Calculated properties

At the DFT-PBEsol level, Co3RuSi8 (Cmmm) shows a calculated E_g of 0.00 eV.

According to DFT (LDA), a sheet of Bi3O4 has a calculated E_g of 0.00 eV.

According to DFT-PBEsol, rhombohedral gallium fluoride (#167) (in the unit cell of AlF3) has a calculated E_g of 4.81 eV. In the lab, unstrained GaF3 (R-3c) shows a band gap of 9.8 eV.

According to DFT-PBE, CsCl-type LiAg (Pm-3m) (-1% uniaxial strain along [110]) has a calculated E_g of 0.00 eV.

At the DFT-HSE06 level, tetragonal PZT 50/50 (#99) ((001)-plane biaxial strain: -2.4%) shows a calculated E_g of 2.97 eV.

According to GLLB-SC, monoclinic HfZrTi2O8 (#6) (under uniaxial strain of -1% in the [001] direction) has a calculated E_g of 5.93 eV.

At the RPBE level, IrPdNi2Si4 (Pm) shows a calculated E_g of 0.00 eV.

According to vdW-DF-C09, rhombohedral Pb2NbTiO6 (#160) has a calculated E_g of 0.00 eV.

At the r2SCAN+rVV10 level, ScB2N3 (P63/mmc) (on the lattice of AlB2N3) shows a calculated E_g of 0.00 eV.

At the DFT-r2SCAN level, InN (P-6m2) shows a calculated E_g of 0.00 eV. Experiment gives InN (wurtzite, P63mc) a band gap of 0.67 eV (300 K).

At the GW (G0W0@PBE) level, tetragonal thallium gallium disulfide (#140) shows a calculated E_g of 1.42 eV. Experiment gives TlGaS2 (monoclinic layered, C2/c) a band gap of 2.55 eV (10 K).

According to rSCAN, trigonal Ga4TeSeS2 (#156) has a calculated E_g of 0.67 eV.

At the WC level, AgLiNb2O6 (R3) shows a calculated E_g of 1.98 eV.

At the rSCAN level, rhombohedral perovskite BiAlO3 shows a calculated E_g of 3.37 eV.

At the DFT-PBEsol level, monoclinic ordered In0.5Ga0.5N (#8) ((010)-plane biaxial strain: -1.5%) shows a calculated E_g of 0.56 eV. In experiments on In0.5Ga0.5N (alloy, wurtzite, P63mc), the band gap is 1.75 eV (film, 295 K, optical absorption).

At the PBE+D3 level, w-boron nitride (#186) (under uniaxial strain of -1% in the [11-20] direction) shows a calculated E_g of 5.15 eV. When unstrained BN (phase not stated) is measured, the band gap is 6.4 eV (300 K, indirect).

At the HSE06@PBE level, kalsilite (KAlSiO4) (#173) ((0001)-plane biaxial strain: +1%) shows a calculated E_g of 6.24 eV.

According to PBE0@PBE, orthorhombic ordered Sn0.5Ge0.5O2 (#31) (under uniaxial strain of +2% in the [100] direction) has a calculated E_g of 3.37 eV.

At the revPBE level, K2PbCuI6 (Fm-3m) shows a calculated E_g of 0.00 eV.

According to HSE06@PBE, 3R-molybdenum diselenide ((0001) plane strained biaxially by -3%, remaining dimensions unchanged) has a calculated E_g of 1.15 eV. Experimentally, MoSe2 (R3m) has an optical gap of 1.54 eV (nanostructure, 1 layer, photoluminescence).

At the DFT-PBE level, monoclinic Nb2W2Mo (#12) ((001)-plane biaxial strain: -1%) shows a calculated E_g of 0.00 eV.

According to DFT-PBEsol, orthorhombic BaGdSi4 (#71) ((010) plane strained biaxially by +2%, remaining dimensions unchanged) has a calculated E_g of 0.00 eV.

At the PW91 level, Sn4CuAu3 (P-3m1) (-2% biaxial strain in the (0001) plane) shows a calculated E_g of 0.00 eV.

According to PBE+D2, orthorhombic germanium selenide has a calculated E_g of 0.63 eV. In the lab, it shows a band gap of 1.0 eV (single crystal, optical absorption).